crystal & symmetry & theory & bulk modulus B [GPa] & lab value \\
\hline
BaMn2Ru4O11 & P6_3mc, #186 & DFT (r2SCAN) & 157 & - \\
BaSb2Se4 & P2_1/c, #14 & DFT (r2SCAN) & 25 & - \\
Ni8Ir & I4/mmm, #139 & DFT (r2SCAN) & 231 & - \\
Mn2Sn3O8 & C2/m, #12 & r2SCAN+U & 131 & - \\
BaCa2P2 & P-3m1 & DFT (r2SCAN) & 42 & - \\
LiMgAlF6 & P321, #150 & r2SCAN+rVV10 & 90 & - \\
NaCl-type potassium bromide & - & r2SCAN+rVV10 & 18 & bulk modulus = 14.8 GPa (NaCl structure, 298 K, adiabatic) \\
Ca3ZnO & Pm-3m, #221 & DFT (r2SCAN) & 51 & - \\
SbS & P-3m1 & r2SCAN+rVV10 & 34 & - \\
manganese gallium nitride & Pm-3m, #221 & DFT (r2SCAN) & 110 & - \\
BaCd2Cl6 & P-31m, #162 & DFT (r2SCAN) & 31 & - \\
NaSi3BO8 & P-1 & r2SCAN+rVV10 & 79 & bulk modulus = 68.7 GPa (triclinic feldspar, B ordered in T1o, high-pressure powder X-ray diffraction) \\